Computed values

BiLa₂FeO₆ (space group R-3, no. 148), +1.6% uniaxial strain along [1-100]
functional: r²SCAN
lattice parameter c: 13.89 Å
density ρ: 7.289 g/cm³
mean nearest-neighbour distance: 2.131 Å
minimum first-shell coordination distance d_min of O: 2.009 Å
d_max from O to its first coordination shell: 2.054 Å
average lateral strain: -0.586 %

YScGa2O6 (space group P-3m1), +3% biaxial strain in the (10-10) plane
functional: r²SCAN
lattice parameter c: 12.05 Å
density ρ: 5.076 g/cm³
mean nearest-neighbour distance: 2.003 Å
minimum first-shell coordination distance d_min of Ga: 1.945 Å
d_max from Ga to its first coordination shell: 1.977 Å
lattice strain Δd/d0 of the (10-10) planes: -2.974 %

MoW₃O₁₂ (space group P4, no. 75), -3% biaxial strain in the (100) plane
functional: GGA-PBEsol
lattice parameter c: 7.684 Å
density ρ: 6.789 g/cm³
mean nearest-neighbour distance: 1.818 Å
minimum first-shell coordination distance d_min of Mo: 1.734 Å
d_max from Mo to its first coordination shell: 1.898 Å
lattice strain Δd/d0 of the (100) planes: 0.944 %

In₂PAs (space group I-42d, no. 122), +2.4% biaxial strain in the (100) plane
functional: GGA-PBEsol
lattice parameter c: 12.24 Å
density ρ: 5.101 g/cm³
mean nearest-neighbour distance: 2.590 Å
minimum first-shell coordination distance d_min of P: 2.570 Å
d_max from P to its first coordination shell: 2.572 Å
lattice strain Δd/d0 of the (100) planes: -2.708 %

KLaTe2 (space group R-3m), -3% uniaxial strain along [1-100]
functional: GGA-PBEsol
lattice parameter c: 24.42 Å
density ρ: 4.847 g/cm³
mean nearest-neighbour distance: 3.259 Å
minimum first-shell coordination distance d_min of K: 3.488 Å
d_max from K to its first coordination shell: 3.502 Å
average lateral strain: 0.947 %
lab value: unstrained KLaTe2 (R-3m): a = 4.66, c = 24.41 Å

2H-tungsten telluride
functional: rev-vdW-DF2
remark: doubtful
lattice parameter c: 14.11 Å

GeSi4 (space group R-3m), -0.75% uniaxial strain along [1-100]
functional: GGA-PBE
lattice parameter c: 47.82 Å
density ρ: 2.937 g/cm³
mean nearest-neighbour distance: 2.371 Å
minimum first-shell coordination distance d_min of Ge: 2.392 Å
d_max from Ge to its first coordination shell: 2.483 Å
average lateral strain: 0.148 %

Zr3Ti3Hg2 (space group R32), +2% biaxial strain in the (10-10) plane
functional: LDA
lattice parameter c: 9.360 Å
density ρ: 8.990 g/cm³
mean nearest-neighbour distance: 2.727 Å
minimum first-shell coordination distance d_min of Zr: 2.642 Å
d_max from Zr to its first coordination shell: 3.359 Å
lattice strain Δd/d0 of the (10-10) planes: -1.665 %

SnPbCl₄ (space group R-3m, no. 166)
functional: rev-vdW-DF2
remark: doubtful
lattice parameter c: 33.26 Å

TiHf₄CN₄ (space group R3m, no. 160), -3% biaxial strain in the (10-10) plane
functional: GGA-PBE
lattice parameter c: 37.75 Å
density ρ: 12.52 g/cm³
mean nearest-neighbour distance: 2.198 Å
minimum first-shell coordination distance d_min of Hf: 2.182 Å
d_max from Hf to its first coordination shell: 2.321 Å
lattice strain Δd/d0 of the (10-10) planes: 2.187 %

tetragonal zirconium oxide, +2% uniaxial strain along [100]
functional: GGA-PBEsol
lattice parameter c: 5.169 Å
density ρ: 6.103 g/cm³
mean nearest-neighbour distance: 2.076 Å
minimum first-shell coordination distance d_min of O: 2.066 Å
d_max from O to its first coordination shell: 2.096 Å
average lateral strain: -0.641 %
lab value: unstrained ZrO2 (tetragonal, P42/nmc): a = 3.64, c = 5.27 Å (high-temperature form), density = 6.1 g/cm³

NiFeMn₂ (space group P4mm, no. 99), +3% uniaxial strain along [100]
functional: GGA-PBEsol
remark: doubtful
lattice parameter c: 6.905 Å
density ρ: 8.708 g/cm³
mean nearest-neighbour distance: 2.447 Å
minimum first-shell coordination distance d_min of Fe: 2.447 Å
d_max from Fe to its first coordination shell: 2.522 Å
average lateral strain: -0.543 %